First-principles data

Calculations on Y2Cu2Au (space group #12) with r²SCAN yield a volume of 21 Å³ per atom.
With r²SCAN, we obtain for Sc4AsTe3 (space group #139) a volume of 24 Å³ per atom.
With r²SCAN, we obtain for Mg6IrPt2 (space group #164) a volume of 17 Å³ per atom.
Calculations on V4AuC2Sb (space group #187) with r²SCAN yield a volume of 13 Å³ per atom.
With r²SCAN, we obtain for SrCu6Sn2 (space group #123) a volume of 18 Å³ per atom.
With r²SCAN, we obtain for Hf3IrZn2 (space group P-3m1) a volume of 18 Å³ per atom.
Calculations on TaNbNi (space group #69) with r²SCAN yield a volume of 16 Å³ per atom.
Calculations on RhPtIn2 (space group #123) with r²SCAN yield a volume of 17 Å³ per atom.
Calculations on AuInGa3 (space group P21/m) with r²SCAN yield a volume of 20 Å³ per atom.
With r²SCAN, we obtain for Co2MnSn (space group #225) a volume of 13 Å³ per atom. In the lab, it shows a volume of 13.57 Å³/atom (diffraction).
Calculations on Rb3Ac2NpS6 (space group #12) with r²SCAN+rVV10 yield a volume of 31 Å³ per atom.
With r²SCAN+rVV10, we obtain for Ba2Bi (space group #129) a volume of 44 Å³ per atom.
Calculations on Sc7Hf (space group #225) with r²SCAN yield a volume of 25 Å³ per atom.
With r²SCAN, we obtain for Fe2MnGe (space group #225) a volume of 12 Å³ per atom.
Calculations on NiTeF2 (space group #166) with r²SCAN+U+rVV10 yield a volume of 19 Å³ per atom.
With r²SCAN, we obtain for Ca4ZnSn2 (space group R-3m) a volume of 31 Å³ per atom.
With r²SCAN, we obtain for Nb3MoGa2C2 (space group #156) a volume of 14 Å³ per atom.
With r²SCAN+rVV10, we obtain for Pb6LaO7Br (space group #63) a volume of 21 Å³ per atom. Measurements on it find a volume of 21.02 Å³/atom (293 K, diffraction).
Calculations on Sr3Zn2Al4 (space group #187) with r²SCAN yield a volume of 26 Å³ per atom.
With r²SCAN, we obtain for B2 ScAg (space group #221) a volume of 20 Å³ per atom. Measurements on ScAg (Pm-3m) find a volume of 19.86 Å³/atom (diffraction).
Calculations on C8H19NO8 (space group #2) with r²SCAN+rVV10 yield a volume of 8 Å³ per atom.
Calculations on Mg2Rh3Ga2 (space group #12) with r²SCAN yield a volume of 15 Å³ per atom.
Calculations on BaCe2NpN5 (space group #71) with r²SCAN yield a volume of 17 Å³ per atom.
With r²SCAN+U, we obtain for CuNiFeF6 (space group #102) a volume of 11 Å³ per atom.
With r²SCAN+rVV10, we obtain for Y8Sn3AsTe4 (space group #166) a volume of 29 Å³ per atom.
With r²SCAN, we obtain for RuIrZn (space group #107) a volume of 14 Å³ per atom.
Calculations on Tl-2234 (Tl-2234) with r²SCAN+U yield a volume of 14 Å³ per atom.
Calculations on ScPd4Cu (space group C2/m) with r²SCAN yield a volume of 15 Å³ per atom.
Calculations on PbFeGe3O7(OH)2·H2O (space group #11) with r²SCAN+U yield a volume of 11 Å³ per atom.
With r²SCAN+rVV10, we obtain for Tc3Te4Cl (space group #2) a volume of 25 Å³ per atom.
Calculations on Be2As2O7 (space group #15) with r²SCAN yield a volume of 11 Å³ per atom.
With r²SCAN, we obtain for Ba6CuAg3 (space group P21/m) a volume of 43 Å³ per atom.